Simulation summary

Compound, Symmetry, Case, Theory, Remark, Result, measured
Zr3Hf3N4O6, "Cm, No. 8", under uniaxial strain of +2% in the [010] direction, HSE06@PBE, -, computed Eg^dir 4.406 eV, -
GaAl2In3Cu6O12, "P-31m, No. 162", -, DFT (PBE), -, V/N 12.3 Å³ per atom, -
Hf2SrBaO6, "P4/mmm, No. 123", -, DFT (PBE), -, average electron effective mass 0.49 m_e, -
wurtzite AlSb, -, -, PET-OMat-S (machine-learned potential), -, V/N 30.2 Å³ per atom, AlSb (F-43m): volume = 28.86 Å³/atom (diffraction)
MoW3, "P2/m, No. 10", under uniaxial strain of +0.75% in the [100] direction, EAM (force field), -, V/N 15.9 Å³ per atom, -
AlBAs2, "I212121, No. 24", "-3% [001] uniaxial strain, lateral dimensions fixed", LAK, -, computed energy gap 1.25 eV, -
WTiBi2O8, "C2, No. 5", -, PET-OMat-S+D3(BJ) (machine-learned potential), -, "VRH shear modulus G 57.94 GPa; E_VRH 152.9 GPa; Poisson's ratio (Hill) 0.319; polycrystalline longitudinal sound velocity 5.125 km s⁻¹; speed of sound (shear waves, polycrystal) 2.640 km s⁻¹; Debye temperature from elastic wave velocities 374.8 K", -
MoPAs, "Cmc21, No. 36", under uniaxial strain of +3.6% in the [100] direction, DFT (r2SCAN), -, cell length a 3.318 Å; cell parameter along the b axis 11.45 Å; lattice constant c 5.100 Å; D_calc 6.922 g cm⁻³; average nearest-neighbor distance ⟨dNN⟩ 2.359 Å; minimum distance from P to its nearest neighbors 2.287 Å, -
K2La2Hf3O10, I4/mmm, on the lattice of K2La2Ti3O10, DFT (PBE), -, average electron effective mass 0.81 m_e, -
AlCuNi6, "P4/mmm, No. 123", sheared by +1.8% between the [001] and [110] axes, EAM (force field), -, elastic strain energy 1.054 meV atom⁻¹; τ 1.620 GPa, -
Al2B2As3P, P-6m2, -, DFT-LDA, -, mean density of states in a window of roughly ±0.2 eV centred on EF 0.406 states/eV per atom, -
rock-salt RbCl, -, -, DFT (PBEsol), -, cell length a 6.544 Å; D_calc 2.866 g cm⁻³; average nearest-neighbor distance ⟨dNN⟩ 3.272 Å; minimum distance from Rb to its nearest neighbors 3.272 Å; longest center-to-vertex distance in the Rb coordination polyhedron 3.272 Å, "a = 6.58 Å, density = 2.76 g/cm³ (cubic, 298 K)"
NiVSi, "F-43m, No. 216", -, DFT (PBEsol), without LO-TO splitting, top zone-centre optical mode 337 cm⁻¹, -
Nb2BiLiO6, "P4/mmm, No. 123", -, SevenNet-l3i5 (machine-learned potential), -, min. optical phonon freq. at Γ (imag. as negative) -172.5 cm⁻¹, -
SeO2, "P41212, No. 92", -, r2SCAN+D3(BJ), -, V/N 13.9 Å³ per atom, "SeO2 (P42/mbc): volume = 14.75 Å³/atom (286 K, diffraction)"
Ti3SiSe8, "C2/m, No. 12", "ε_biax = -2.4% in the (100) plane, all other strains zero", GFN1-xTB (tight binding), -, computed energy gap 0.00 eV, -